{"formula": "NiRuAl5", "sg": "R3m", "xc": "AM05", "remark": "doubtful: it includes the strain energy of another functional's geometry", "heat of formation [eV/atom]": -0.22}
{"formula": "TbIrCoP2", "sg": "P3221", "xc": "PBE", "mean atomic volume [Å3/atom]": 16.5}
{"formula": "orthorhombic La2 O6 Sc1 Y1", "sg": "Amm2, #38", "xc": "GW (G0W0 from PBE)", "calculated direct band gap [eV]": 5.274}
{"formula": "Zn2AsI", "sg": "R3m", "xc": "LDA", "lowest zone-centre optic mode frequency (negative when imaginary) [cm^-1]": 34.20}
{"formula": "Pb2F2ClBr", "sg": "P4mm", "case": "+3% uniaxial strain along [100]", "xc": "r2SCAN", "remark": "doubtful", "hole effective mass m_h* harmonically averaged over directions [m_0]": 1.259}
{"formula": "rhombohedral ordered Ge0.75Si0.25", "sg": "R3m, #160", "xc": "GFN1-xTB (tight binding)", "remark": "without LO-TO splitting", "ω_max(Γ) [cm^-1]": 322}
{"formula": "monoclinic ordered W0.5Mo0.5SSe", "sg": "Pm, #6", "case": "-3% (001) biaxial strain", "xc": "GW (G0W0 from PBE)", "remark": "doubtful", "calculated direct band gap [eV]": 1.609, "experimental value": "W0.5Mo0.5SSe (alloy, P63/mmc): optical gap 1.74 eV (nanostructure, UV-Vis absorbance)"}
{"formula": "monoclinic C1 O8 Si1 Sn2", "sg": "C2, #5", "xc": "PBE", "heat of formation [eV/atom]": -1.60}
{"formula": "tetragonal Fe1 Mn2 Ni1", "sg": "P4/mmm, #123", "xc": "LDA", "D_calc [g/cm3]": 9.420, "mean NN distance [Å]": 2.391, "unit-cell parameter a [Å]": 3.381, "lattice constant c [Å]": 3.460, "Mn-site bond length averaged over the 12 nearest neighbours [Å]": 2.410}
{"formula": "tetragonal Ga2 Ge1 Te4", "sg": "I-4m2, #119", "xc": "PBE", "heat of formation [eV/atom]": -0.07}
{"formula": "Rb2MnSe2O6", "sg": "R-3m", "xc": "PBE+U", "mean atomic volume [Å3/atom]": 17.4}
{"formula": "tetragonal ordered CdZr0.5Ti0.5O3", "sg": "P4/mmm, #123", "xc": "MACE-MPA-0 (machine-learned potential)", "heat of formation [eV/atom]": -2.22}